Simulation summary

Compound; Space group; System; measured; Theory; Remark; Result
PdTa₂P₃F₃; No. 8; -; -; LDA; doubtful: it includes the strain energy of another functional's geometry; formation energy -1.28 eV atom⁻¹
Ta3CrC2; P63/mmc; -; -; PBEsol; -; atomic volume 12.5 A^3/atom
Cu2GaAlO4; P-3m1; -; CuAl0.5Ga0.5O2 (alloy, R-3m): band gap = 2.84 eV (optical absorption); PW91; -; calculated band gap 1.15 eV
Al₃B₃N₅P; No. 8; -; -; PBEsol; -; "unit-cell edge length a 12.64 Å; lattice parameter b 3.020 Å; unit-cell parameter c 7.057 Å; density 2.870 g/cm^3; average nearest-neighbor distance 1.635 Å; conventional unit-cell parameter β 112.9 °"
tin zinc selenide SnZnSe₂; No. 123; in the SnZnTe₂ lattice; -; PBEsol; -; "electronic DOS in a window of about ±0.2 eV centered on the Fermi energy 0.526 states/eV per atom; ⟨vF⟩ 5.409 10⁵ m/s"
Co-Pd compound CoPd; No. 187; -; -; PET-OMat-S (machine-learned potential); -; formation energy 0.10 eV atom⁻¹
tungsten molybdenum oxide WMoO₆; No. 225; +3% biaxial strain parallel to (001); -; PET-OMat-S (machine-learned potential); -; "E_strained − E_unstrained 41.31 meV atom⁻¹; mean biaxial stress (tension positive) 14.33 GPa"
B2 TiRu; -; -; -; PBEsol; without LO-TO splitting; highest Γ-point phonon frequency 230 cm^-1